When cubic MnZn (No. 221) is calculated with HSE06, the largest atomic spin magnetic moment is 3.960 μ_B. When Mn0.50Zn0.50 (alloy, β1, CsCl type, Pm-3m) is measured, the ordered moment is 3.4 μB (for Mn, canted, total Mn moment, neutron diffraction).
When trigonal BaBe₂O₈V₂ (No. 164) is calculated with r²SCAN, the largest atomic spin magnetic moment is 0.000 μ_B.
We ran rev-vdW-DF2 on CrSBr (Pmmn) (+1.6% uniaxial strain along [001]) and found that its largest atomic spin magnetic moment is 2.885 μ_B, its strain energy per atom is 0.226 meV/atom and its uniaxial stress σ (positive in tension) is 0.315 GPa. In the lab, CrSBr (Pmmn) shows an ordered moment of 3.09 μB (for Cr, at 1.8 K, by neutron diffraction, on a powder).
We ran HSEsol on pyrophanite (MnO₃Ti) (remark: not the ground state) and found that its largest atomic spin magnetic moment is 4.524 μ_B. Measurements on it find an ordered moment of 4.55 μB (for Mn, at 4.2 K, by neutron diffraction).
We ran GGA-PBE on perovskite F₃KNi (+1.5% biaxial strain in the (001) plane) (remark: not the ground state) and found that its largest atomic spin magnetic moment is 1.677 μ_B, its strain energy per atom is 2.659 meV/atom and its direction-averaged in-plane stress σip (positive for tension) is 2.094 GPa. When unstrained F3KNi (perovskite, Pm-3m) is measured, the ordered moment is 2.2 μB (for Ni).
We ran PBE+U on tetragonal F₉Fe₂K₃Ni (No. 123) and found that its largest atomic spin magnetic moment is 3.790 μ_B.
When monoclinic FeO₇Si₂Y (No. 5) is calculated with r²SCAN, the largest atomic spin magnetic moment is 4.200 μ_B.
When orthorhombic CsFeO₄Ti (No. 44) is calculated with PBE+U, the largest atomic spin magnetic moment is 4.170 μ_B.
When RuCoSi2 (P21) (-1% biaxial strain in the (001) plane) is calculated with GGA-PBEsol, the largest atomic spin magnetic moment is 0.423 μ_B, the strain energy per atom is 2.928 meV/atom and the direction-averaged in-plane stress σip (positive for tension) is -3.506 GPa.
When orthorhombic Pb₂S₆TiV (No. 25) is calculated with HSE06, the largest atomic spin magnetic moment is 0.968 μ_B.
When O3-CrNaO₂ (No. 166) is calculated with GGA-PBE (remark: not the ground state), the largest atomic spin magnetic moment is 2.704 μ_B.
We ran GGA-PBEsol on cubic HgMn (No. 221) (on the lattice of MnZn) and found that its largest atomic spin magnetic moment is 2.598 μ_B.
We ran r²SCAN on monoclinic F₂N₂SiV (No. 6) and found that its largest atomic spin magnetic moment is 0.734 μ_B.
We ran PBE+U on rhombohedral BiFeO₃ (+2.4% biaxial strain in the (0001) plane) and found that its largest atomic spin magnetic moment is 4.109 μ_B. As measured, BiFeO3 (R3c) has an ordered moment of 3.9 μB (for Fe, give or take 0.2, including the spin that spreads onto neighbouring oxygen, at 5 K, by inelastic neutron scattering, on a single crystal).
When tetragonal MoO₆Sr₂Ti (No. 87) is calculated with HSE06, the largest atomic spin magnetic moment is 0.907 μ_B.
We ran r²SCAN on monoclinic Cr₂CuF₇ (No. 15) and found that its largest atomic spin magnetic moment is 2.860 μ_B.
When hexagonal Ge₆Mn₆Sc (No. 191) is calculated with GGA-PBE, the largest atomic spin magnetic moment is 2.110 μ_B. Measurements on it find an ordered moment of 2.12 μB (for Mn, at 1.5 K, by neutron diffraction, on a powder).
When HgMn6VO12 (P-1) is calculated with PBE+U, the largest atomic spin magnetic moment is 3.980 μ_B.
We ran r²SCAN on hexagonal CsI₃Mn (No. 194) (+3% biaxial strain in the (0001) plane) and found that its largest atomic spin magnetic moment is 4.466 μ_B, its strain energy per atom is 5.910 meV/atom and its direction-averaged in-plane stress σip (positive for tension) is 0.712 GPa. In the lab, unstrained CsI3Mn (P63/mmc) shows an ordered moment of 3.7 μB (powder, for Mn, neutron diffraction).
When monoclinic IrNa₄O₆Ru (No. 5) (at 6 GPa) is calculated with GGA-PBE, the largest atomic spin magnetic moment is 1.506 μ_B.
We ran GGA-PBEsol on cubic Cr₂O₄Zn (No. 227) (+2.4% biaxial strain in the (001) plane, other dimensions held) (remark: not the ground state) and found that its largest atomic spin magnetic moment is 2.422 μ_B, its strain energy per atom is 15.10 meV/atom and its direction-averaged in-plane stress σip (positive for tension) is 9.430 GPa.
We ran PBE+U on tetragonal Co₂FeK₅O₆ (No. 122) and found that its largest atomic spin magnetic moment is 4.090 μ_B.
When monoclinic Fe₂NiO₃ (No. 12) is calculated with PBE+U, the largest atomic spin magnetic moment is 3.700 μ_B.
When monoclinic FeLiO₇P₂ (No. 4) (spins ferromagnetic) is calculated with AM05, the largest atomic spin magnetic moment is 4.042 μ_B. Measurements on FeLiO7P2 (P21) find an ordered moment of 4.6 μB (for Fe, at 1.5 K).